According to DFT-PBEsol, the (110) surface of orthorhombic CoPd2Ni (Pmm2) (thickness t = 8.5 Å) has a mean distance to the nearest neighbour of 2.467 Å, a distance between the film's outermost nuclei of 6.513 Å and a shortest distance between two atoms of 2.426 Å.
At the PET-OMAD-S+D3(BJ) (machine-learned potential) level, monoclinic Si2GeS6 (C2) shows a shear modulus (Hill average) of 15.97 GPa, a Young's modulus (Hill average) of 41.91 GPa, a highest zone-centre vibration of the computed cell of 541.9 cm⁻¹, an energy of mixing from SiS2 and GeS2 in the P3221 structure of -0.863 meV/atom, a Poisson's ratio (Hill average) of 0.312 and a longitudinal speed of sound in a polycrystal of 4.485 km/s.
At the RPBE level, the (110) surface of tetragonal FeCu (P4/mmm) (thickness t = 8.7 Å) shows a net moment of 1.37 μB/atom.
At the DFT-r2SCAN level, the (11-20) surface of hexagonal ZrTiN2 (P-6m2) (thickness t = 9.2 Å) (remark: doubtful: it includes the strain energy of another functional's geometry) shows a surface energy of 2.54 J/m2.
According to DFT (LDA), the (0001) surface of rhombohedral Y2O3 (R-3c) (thickness t = 5.1 Å) has an electron affinity of 0.94 eV. In the lab, Y2O3 (Ia-3) shows an electron affinity of 1.84 eV.
According to DFT-PBEsol, Si substituting for As in In2Al2N3As (Pm) (1 in 4) has a lattice constant a of 5.670 Å, a lattice constant b of 3.393 Å, a lattice constant c of 6.348 Å, a mean distance from the doped site to its 4 nearest neighbours of 2.463 Å and a change in volume per atom of -0.517 %.
According to DFT-PBEsol, a slab cut parallel to the (110) plane of CdZnTe2 (thickness ≈ 9 Å, S substituted for the outermost Te) has a calculated band gap of 1.06 eV.
According to WC, the (101) surface of tetragonal RhPb2 (I4/mcm) (thickness t = 11.0 Å) has a work function of 4.08 eV.
According to DFT (LDA), the (100) surface of monoclinic FeNi6 (C2/m) (thickness t = 4.1 Å) has a net moment of 1.06 μB/atom.
At the DFT-PBE level, orthorhombic HfTiSi4 (Amm2) shows a lattice constant a of 3.617 Å, a lattice constant b of 3.613 Å, a lattice constant c of 14.13 Å, a density of 6.093 g/cm³, a mean distance to the nearest neighbour of 2.537 Å and a shortest distance between two atoms of 2.408 Å.
At the SevenNet-l3i5+D3(BJ) (machine-learned potential) level, ferroelectric LiTaO3 shows a volume of 10.6 Å³/atom. Experiment gives it a volume of 10.57 Å³/atom (293 K, diffraction).
According to DFT-PBE, B3 MgTe has a volume of 34.5 Å³/atom. Experiment gives MgTe (P63mc) a volume of 33.00 Å³/atom (diffraction).
At the optB88-vdW level, CaZn2AsBi (P3m1) shows a calculated band gap of 0.00 eV.
According to DFT-PBEsol, the (100) surface of orthorhombic CsAuO (Cmcm) (thickness t = 8.7 Å) has an ionization energy of 2.97 eV.
According to DFT-PBE, neutral C_{Al} in hexagonal Ti4CdAlC2 (P-6m2) (32-atom simulation cell) has a density of states within about 0.4 eV of the Fermi level of 0.589 states/eV per atom.
At the DFT (LDA) level, a freestanding sheet of trigonal Hf2TeSe3 (P-3m1) (2 ML) shows a work function of 5.28 eV.
According to DFT-r2SCAN, hexagonal ScOs2 (P63/mmc) has a density of states within about 0.4 eV of the Fermi level of 0.842 states/eV per atom.
At the DFT-PBE level, the (110) surface of B2 PdAl (thickness t = 6.5 Å) shows a work function of 4.68 eV.
At the DFT-PBEsol level, the (001) surface of orthorhombic PtSi (Pnma) (thickness t = 5.9 Å) shows a work function of 4.79 eV. As measured, PtSi (Pnma) has a work function of 5.4 eV (approximate mid-value of reported values).
At the r²SCAN+D3(BJ) level, hexagonal WMoS4 (P-6m2) shows a bulk modulus of 61 GPa.
At the PBEsol+U level, orthorhombic NaFeF3 (Cmcm) shows a largest spin moment on one atom of 3.720 μB. Experimentally, NaFeF3 (Pnma) has an ordered moment of 4.25 μB (for Fe, at 2 K, by neutron diffraction, on a powder).
According to MS2, rhombohedral SnGe3 (R3m) (+0.5% in-plane biaxial strain, (0001)-oriented (pseudocubic {111})) has a density of states within about 0.4 eV of the Fermi level of 0.059 states/eV per atom.
According to DFT (LDA), I_{S} in pyrite-type RuS2 (1 out of 32) has a calculated widest gap near the Fermi level of 0.321 eV and a calculated gap between filled and empty levels of 0.000 eV. Experiment gives undoped RuS2 (laurite, Pa-3) a band gap of 1.4 eV (approximate value).
According to optB88-vdW, neutral In_{Ga} (site 2 of 5) in monoclinic InGa5Te6 (Cm) (36-atom supercell, referenced to the pure elements) (remark: doubtful: it includes the strain energy of another functional's geometry) has a defect formation energy of 0.32 eV.
According to PET-OMAD-S (machine-learned potential), a freestanding sheet of AlGa5Te3Se3 has a highest zone-centre vibration of the computed cell of 375.8 cm⁻¹.
According to WC, neutral O_{i} in C15 CaRh2 (calcium-rich, 24 atoms/cell) (remark: doubtful: it includes the strain energy of another functional's geometry) has a defect formation energy of -1.57 eV.
At the DFT-PBE level, neutral Mg_{Si} in rhombohedral MgSiO3 (R32) (40-atom simulation cell) shows a mean outward shift of the defect site's first shell of neighbours of 0.187 Å and a largest shift of a host atom of 0.236 Å.
At the DFT-PBEsol level, trigonal InAl5P6 (P3m1) shows a calculated widest gap near the Fermi level of 0.957 eV and a calculated gap between filled and empty levels of 0.957 eV.
At the DFT-PBE level, the (010) surface of monoclinic HfZrO4 (P21/m) (thickness t = 3.6 Å) shows an electron affinity of 2.56 eV.
According to EAM (force field), orthorhombic FePt2Ni (Pmmm) has a lowest optical phonon at the zone centre (negative if imaginary) of 68.46 cm⁻¹.
According to DFT-PBEsol, NaSr3IrO6 (R-3c) has a calculated band gap of 0.00 eV.
At the DFT-PBE level, Zn substituting for Mn (site 1 of 2) in SrMn2O4 (C2/c) (1 in 8) (remark: doubtful: the moment doesn't fit the electron count, so bands are partly filled on this k-mesh) shows a net spin moment of the cell of 3.819 μB and a largest spin moment on one atom of 2.917 μB.